Q: What does DFT (PBEsol) give for PdCo2CrN [No. 123] (+1.6% strain applied along the [001] axis) (remark: doubtful: two programs disagree under PBEsol)?
A: The energy relative to the unstrained cell is 3.309 meV/atom and the uniaxial stress, positive in tension is 5.955 GPa.

Task: estimate the r2SCAN+D3(BJ) result for InGaN2 [No. 164].
Answer: calculated smallest direct gap 1.157 eV
In experiments on In0.5Ga0.5N (alloy, wurtzite, P63mc), the band gap is 1.75 eV (film, 295 K, optical absorption).

Q: What does DFT (PBEsol) give for hcp ruthenium?
A: The volume is 13.3 Å³/atom.
Measurements on Ru (P63/mmc) find a volume of 13.57 Å³/atom (diffraction).

Task: estimate the DFT-LDA result for PdCo3SiGe3 [Cm].
Answer: calculated band gap 0.00 eV

Task: estimate the DFT (r2SCAN) result for PbGe3Te4 [R3m].
Answer: volume 30.9 Å³/atom

Task: estimate the DFT (PBEsol) result for stannite ZnCu2SiTe4 [No. 121] (under biaxial strain of -3% in the (110) plane).
Answer: volume 25.1 Å³/atom

Q: What does DFT (r2SCAN) give for La6InGe2 [P-62m] (on the lattice of La6InSn2)?
A: The mean distance to the nearest neighbour is 3.283 Å and the mean distance from the Ge site to its 9 nearest neighbours is 3.379 Å.

Task: estimate the DD-RSH-CAM result for ZrS2O6 [P-3m1].
Answer: calculated band gap 6.68 eV